LiCuBr2 [P-4m2], +0.75% biaxial strain in the (001) plane / PBE+D3 (remark: doubtful: it relaxed to a cell whose proportions differ from the given one's by over 8%) / E_strain: 0.077 meV per atom / avg. in-plane stress (+ = tension): 0.075 GPa
Rb₂Mg₂SbBi [P4mm], ε_[001] = -2%, uniaxial / PBE / lowest zone-centre optic mode frequency (negative when imaginary): 55.91 1/cm
Pb2ZrTiO6 [P4mm], -3% uniaxial strain along [110], other dimensions held / PBEsol / E_strain: 10.37 meV per atom / uniaxial normal stress (compression negative): -8.014 GPa
rhombohedral TiBaO₃ / PBEsol / energy relative to the P4mm phase: -1.33 meV per atom
ordered Sn₀.₂Si₀.₈C [P3m1] / GFN1-xTB (tight binding) / calculated E_gap: 1.96 eV
ferroelectric NbLiO₃, ε_[11̄00] = -0.5%, uniaxial / HSE06@PBE / calculated direct gap Eg,dir: 5.475 eV; vs experimental value: unstrained NbLiO3 (R3c): smallest direct gap 4.12 eV (optical absorption)
ordered Ge₀.₅Sn₀.₅O₂ [Cmmm] / PBE (remark: without LO-TO splitting) / ω_max(Γ): 744 1/cm
NiNaO₂ [Cmcm], FM state / r2SCAN / net magnetic moment μ: 0.25 μB/atom
AlGa₂GdO₆ [R3] / PBEsol / ρ: 6.739 g/cm^3 / average nearest-neighbor distance ⟨dNN⟩: 1.946 Å / cell parameter a: 5.142 Å / c: 13.55 Å / ⟨d⟩ from the Gd site to its 6 NNs: 2.338 Å
BeLiAs [P6₃/mmc] / HSE06@PBE / calculated direct gap Eg,dir: 2.501 eV
GaAl3O6 [Pm], +0.8% biaxial strain in the (001) plane / PBEsol / volume per atom: 9.6 Å³ per atom
GeC₃Si₆ [Cm] / PET-OMat-S (machine-learned potential) / volume per atom: 14.4 Å³ per atom
orthorhombic Cu₃LaBa₂O₇ / PET-MAD-S 1.6 (machine-learned potential) / volume per atom: 13.7 Å³ per atom
ReMo₂TiSe₈ [P6̄m2] / LDA / volume per atom: 19.5 Å³ per atom
ordered Sn₀.₅Si₀.₅O₂ [Cmmm], (100)-plane biaxial strain: -0.8% / PBE / longest Sn bond length in the first coordination shell: 2.087 Å / (100) out-of-plane strain: 0.363 %
Sn₂Al₂Ba₃ [Immm], (001)-plane biaxial strain: +0.8% / PET-OMat-S (machine-learned potential) / E_strain: 0.762 meV per atom / avg. in-plane stress (+ = tension): 0.435 GPa
Cu₃Co₃FeCr [P4̄m2] / MACE-MPA-0 (machine-learned potential) / GH: 73.90 GPa / Hill-averaged Young's modulus: 191.2 GPa / elastic stiffness coefficient c11: 203.6 GPa / elastic stiffness coefficient c12: 117.3 GPa / elastic stiffness coefficient c13: 131.8 GPa / elastic stiffness coefficient c33: 225.3 GPa
AlWN₂ [P3m1], (0001)-plane biaxial strain: +2.4% / PBE / DOS near EF (about ±0.2 eV): 0.715 states/eV per atom / average electron speed at the Fermi level: 2.348 10⁵ m/s
NbVNa₂O₆ [Fm3̄m] / r2SCAN / enthalpy of formation: -2.57 eV/atom
Ge5SiN8 [I-4] / rev-vdW-DF2 / enthalpy of formation: -0.24 eV/atom
MnSb₂F₁₂, 2D form, uniaxially strained in-plane by -0.75%, normal to a shortest lattice vector / HSE03 / calculated E_gap: 4.36 eV
AlGa₄TaTi₄ [C2/m] / PBE / cell parameter a: 8.985 Å / unit-cell parameter b: 3.989 Å / c: 8.947 Å / ρ: 7.026 g/cm^3 / average nearest-neighbor distance ⟨dNN⟩: 2.801 Å / lattice parameter β (conventional cell): 90.31 deg
ordered Sc₀.₅Al₀.₅N [Cm], (010) in-plane biaxial strain of -1.5%, no out-of-plane cell relaxation / PBEsol / hole effective mass mh* harmonically averaged over directions: 2.708 m₀
zincblende CdTe [F4̄3m] / GLLB-SC / electron effective mass m*: 0.08 m₀; vs experimental value: electron mass 0.096 m_e